Computed values

When FrNa2AsS4 (space group I-42m) is calculated with DFT (PBEsol), the K_0 is 23 GPa.

When substitutional Te on the Br site in KIBr2 (space group R-3m) (site fraction 1/14) is calculated with r²SCAN+rVV10, the total magnetization of the cell is 1 μ_B and the largest on-site spin moment is 0.420 μ_B.

When HfZrPt2 (space group P4mm) is calculated with r²SCAN+SOC, the near-Fermi-level density of states (DOS, window half-width ≈ 0.4 eV) is 0.780 states/eV per atom.

When LiSnBr3 (space group R3c) is calculated with rev-vdW-DF2, the calculated band gap E_g is 2.76 eV.

Experiment gives KTaO3 (Pm-3m) a formation enthalpy of -2.919 eV/atom (perovskite, powder, calorimetry). We ran SevenNet-l3i5+D3(BJ) (machine-learned potential) on cubic perovskite KTaO3 and found that its formation energy from the elements is -2.74 eV/atom.

When Fr6H2BrF3 (space group Cm) is calculated with PET-MAD-S 1.6 (machine-learned potential) (remark: doubtful: the cell and its end members may not have kept one structure), the Fr3HF2–Fr3HBr2 mixing energy (P-3m1 endmembers as reference) is 20.23 meV atom⁻¹.

We ran DFT (PBEsol) on Au4Ag (space group I4/m) and found that its near-Fermi-level density of states (DOS, window half-width ≈ 0.4 eV) is 0.275 states/eV per atom, its isotropic shear modulus μ (Hill approximation) is 29.40 GPa, its E_VRH is 83.20 GPa, its elastic constant C11 is 195.7 GPa, its elastic constant C12 is 141.2 GPa and its elastic constant C13 is 152.4 GPa.

We ran r2SCAN meta-GGA on Pt2Ag (space group P-3m1) and found that its length of lattice vector a is 2.769 Å, its c is 7.121 Å, its density is 17.49 g/cm³, its average distance from each atom to its closest neighbor is 2.769 Å and its minimum distance between any two atoms is 2.769 Å.

When substitutional Zn on the Al site in Al2SiS (space group I-42d) (site fraction 1/32) is calculated with r2SCAN meta-GGA, the length of lattice vector a is 5.550 Å, the c is 11.24 Å, the average distance from the dopant site to its 4 nearest neighbors is 2.425 Å and the volumetric strain based on volume per atom is -0.106 %.

We ran DFT (PBEsol) on neutral interstitial N in Sc4InGaN2 (space group P-6m2) (32 atoms per supercell) and found that its near-Fermi-level density of states (DOS, window half-width ≈ 0.4 eV) is 0.485 states/eV per atom.

When the (100) facet of Y4SiSe3 (space group I4/mmm) (t_film = 11.4 Å) is calculated with MACE-MPA-0 (machine-learned potential), the surface formation energy is 0.62 J/m2.

When Pt2Si (space group P31m) is calculated with DFT (PBEsol), the length of lattice vector a is 6.475 Å and the c is 3.561 Å.